Calculated properties

cubic FeBaO3 (space group Pm-3m) / WC / V/N: 12 Å³ per atom; vs experiment: FeBaO3 (R3m): volume 13.08 Å³/atom (293 K, diffraction)
monoclinic Ga2InAg (space group C2/m) / PBE / V/N: 21 Å³ per atom
rhombohedral cesium hexafluoroantimonate (space group R-3) / PBE / V/N: 19 Å³ per atom; vs experiment: volume 18.62 Å³/atom (diffraction)
cubic SnCa3S (space group Pm-3m) / PET-OMAD-S (machine-learned potential) / V/N: 29 Å³ per atom
trigonal Ga3SbAs2 (space group P3m1) / PBEsol+D3(BJ) / V/N: 24 Å³ per atom
hexagonal Fe3Mn (space group P-6m2) / MEAM (force field) / V/N: 12 Å³ per atom
monoclinic SnTi2Ba3O9 (space group Cm) / MACE-MPA-0 (machine-learned potential) / V/N: 14 Å³ per atom
tetragonal Ni6PtFe (space group P4/mmm) / PBEsol / V/N: 11 Å³ per atom